Crystal; Space group; experiment; Functional; Remark; Heat of formation [eV per atom]
Zr3AgAu5Al3; No. 44; -; HSE06; -; -0.53
Zn5S2Se2Te; No. 160; -; r2SCAN; -; -0.81
AlNb2GaSb2; P-4m2; -; MS2; doubtful: it includes the strain energy of another functional's geometry; -0.33
AgBO2; I-42d; -; PBEsol; -; -1.45
La3Al; No. 139; -; r2SCAN; -; -0.21
W2IrNi; No. 123; -; HSE06; -; -0.06
cubic double perovskite barium zinc tungstate; -; -; LDA; -; -2.82
Sc3Y2GaN6; No. 187; -; LDA; doubtful: it includes the strain energy of another functional's geometry; -1.70
GaIn2B2As5; No. 8; -; PBEsol; -; 0.06
MgSb2O6; C2/m; MgSb2O6 (bystromite (tetragonal), P42/mnm): formation enthalpy -1743 kJ/mol (powder, 298.15 K, high-temperature oxide melt solution calorimetry); rMS-RPBEl; -; -1.45
ordered Mg0.5Zn0.5O; No. 141; -; PBEsol; -; -2.07
YScCS; P63mc; -; r2SCAN; -; -1.55
SrAgZnSi2; No. 119; -; HSE06; -; -0.31
In3Ga2AlAs6; No. 156; -; PBEsol; -; -0.24
NbCoPdSi2; No. 119; -; PET-OMat-S (machine-learned potential); -; -0.46
Cd2HgZnSe3S; No. 25; -; HSE06; -; -0.67